{"formula": "greenockite (CdS)", "case": "-1.5% uniaxial strain along [1-100]", "xc": "PET-OMAD-S (machine-learned potential)", "volume [Å³/atom]": 24.6, "measured": "unstrained CdS (P63mc): volume 25.12 Å³/atom (diffraction)"}
{"formula": "ordered Cd0.5Mg0.5S", "sg": "P4/mmm, no. 123", "xc": "TM", "volume [Å³/atom]": 18.9}
{"formula": "CaLaCu", "sg": "Cmcm, no. 63", "xc": "SevenNet-l3i5 (machine-learned potential)", "volume [Å³/atom]": 30.4}
{"formula": "Mg2Sc2Cu", "sg": "I4/mmm", "case": "-0.5% uniaxial strain along [100]", "xc": "LDA", "volume [Å³/atom]": 19.2}
{"formula": "Sr2Bi2O7", "sg": "Imma", "case": "+1% biaxial strain in the (010) plane", "xc": "r2SCAN", "volume [Å³/atom]": 15.3}
{"formula": "La2YO3", "sg": "P-3m1, no. 164", "case": "-1.2% biaxial strain in the (0001) plane", "xc": "GAM", "volume [Å³/atom]": 16.5}
{"formula": "FrK4Br5", "sg": "Immm, no. 71", "case": "+3.6% uniaxial strain along [010]", "xc": "r2SCAN", "volume [Å³/atom]": 40.7}
{"formula": "Hf3C", "sg": "Immm, no. 71", "xc": "HSEsol", "volume [Å³/atom]": 18.0}
{"formula": "K2TlVSe4", "sg": "I-42m, no. 121", "case": "at 1 GPa", "xc": "r2SCAN", "volume [Å³/atom]": 29.2}
{"formula": "Zr2As", "sg": "I4/mmm, no. 139", "xc": "r2SCAN", "volume [Å³/atom]": 19.7}
{"formula": "CO2", "sg": "Pnma, no. 62", "case": "at 1 GPa", "xc": "HSE06+D3", "volume [Å³/atom]": 13.8, "measured": "CO2 (Pa-3) at ambient pressure: volume 14.82 Å³/atom (150 K, diffraction)"}
{"formula": "Cd2HgZnTe4", "sg": "Pm", "xc": "r2SCAN", "volume [Å³/atom]": 33.5}
{"formula": "MnGaGe", "sg": "P4/nmm", "xc": "r²SCAN+rVV10", "volume [Å³/atom]": 15.5}
{"formula": "Zr4PdPtSi4", "sg": "C2/m, no. 12", "xc": "r²SCAN+SOC", "volume [Å³/atom]": 16.9}
{"formula": "ordered Mg0.25Zn0.75Te", "sg": "Amm2, no. 38", "xc": "rev-vdW-DF2", "volume [Å³/atom]": 32.2}
{"formula": "MoCuAl", "sg": "I4mm, no. 107", "xc": "WC", "volume [Å³/atom]": 13.7}